Calculated properties

Q: What does HSE06 hybrid DFT give for rhombohedral GeTe (strained +4.5% in shear between [11̄00] and [112̄0])?
A: The calculated Eg is 0.31 eV.
In experiments on unstrained GeTe (distorted rock salt, R3m), the band gap is 0.6 eV.

Q: What does DFT-LDA give for MgMn₂B₂ [No. 139]?
A: The total magnetic moment per atom is 0.15 μ_B/atom.

Task: estimate the M06-SX result for YZrSbO₆ [No. 149].
Answer: calculated Eg 5.47 eV

Q: What does DFT (PBEsol) give for V₆RuPd [No. 200]?
A: The V/N is 13.2 A^3/atom.

Task: estimate the r2SCAN+D3(BJ) result for TiSe₂ [No. 160] (P = 0.5 GPa) (remark: doubtful).
Answer: c lattice constant 18.68 angstrom

Q: What does DFT-LDA give for CaTiPt₆ [No. 123]?
A: The density of electronic states g(E) within roughly 0.2 eV on either side of the Fermi level is 0.718 states/eV per atom.

Task: estimate the r2SCAN meta-GGA result for In₃Ga₄SbAs₆ [No. 160] (+2% (0001) biaxial strain).
Answer: out-of-plane strain normal to (0001) -1.004 %

Q: What does optPBE-vdW give for Mo5Pd [Cmmm]?
A: The E_form is 0.12 eV atom⁻¹.

Task: estimate the DFT (PBEsol) result for TlHBr2 [I4/mcm].
Answer: bulk modulus 18 GPa

Q: What does rev-vdW-DF2 give for C₈H₆N₂O₂Se₄ [No. 2] (+0.8% (100) biaxial strain) (remark: doubtful)?
A: The conduction-band effective mass is 0.67 m_0.

Q: What does HSE06+D3(BJ) give for TiVSn₂S₈ [No. 164]?
A: The largest local spin magnetic moment μ_spin is 1.149 Bohr magnetons.

Q: What does r2SCAN meta-GGA give for Co₃Si [No. 194]?
A: The density of electronic states g(E) within roughly 0.2 eV on either side of the Fermi level is 0.906 states/eV per atom.